Computed values

DFT-LDA predicts that Cu2InAlSeS3 (P1) has a calculated VBM–CBM gap of 0.6 eV.
GAM gives Cd4SeTe3 (Cmmm) a calculated VBM–CBM gap of 0.0 eV.
HSE06 hybrid DFT predicts that CaLaMg4As4 (C2/m) has a calculated VBM–CBM gap of 0.0 eV.
HSE06 hybrid DFT gives AlGa3GeO8 (Cm) a calculated VBM–CBM gap of 4.6 eV.
RS-DDH gives BeInAlSe4 (I-4) a calculated VBM–CBM gap of 2.8 eV.
DD-RSH-CAM+SOC gives NaBiZr2O6 (Imm2) a calculated VBM–CBM gap of 4.5 eV.
optB88-vdW predicts that LaNiGe2Si (I4mm) has a calculated VBM–CBM gap of 0.0 eV.
DFT (PBEsol) gives NiVP2 (P6_3/mmc) a calculated VBM–CBM gap of 0.0 eV.
mBEEF predicts that Ba3Lu4O9 (R32) has a calculated VBM–CBM gap of 4.0 eV. When Ba3Lu4O9 (R3) is measured, the band gap is 5.64 eV (powder, diffuse reflectance).
HSE06 hybrid DFT predicts that ZrMoN (Pmn21) has a calculated VBM–CBM gap of 0.0 eV.
DD-r2SCANH+SOC gives Cd4HgS4Te (Imm2) a calculated VBM–CBM gap of 1.2 eV.
BEEF-vdW predicts that ZrC2 (P6/mmm) (cell parameters taken from ZrB2) has a calculated VBM–CBM gap of 0.0 eV.
DFT-LDA gives AgAuTe2 (C2/m) a calculated VBM–CBM gap of 0.0 eV.
r2SCAN meta-GGA predicts that Sn4SSeTe2 (R3m) (+2.4% biaxial strain in the (11-20) plane) (remark: doubtful: the cells may differ in a second way, such as a distortion that only some of them made, so their differences needn't come from the stated change) has a calculated VBM–CBM gap of 0.2 eV.
evGW@r2SCAN predicts that silicon carbide (SiC) (P4_2/mnm) has a calculated VBM–CBM gap of 3.2 eV. Measurements on SiC (hexagonal, P63mc) find a band gap of 3.0 eV (293 K).
HSE06+D3 gives beryllium selenide (BeSe) (P4/nmm) (uniaxial strain ε = +0.5% along [100]) a calculated VBM–CBM gap of 3.6 eV. Experimentally, unstrained BeSe (F-43m) has a band gap of 4.0 eV.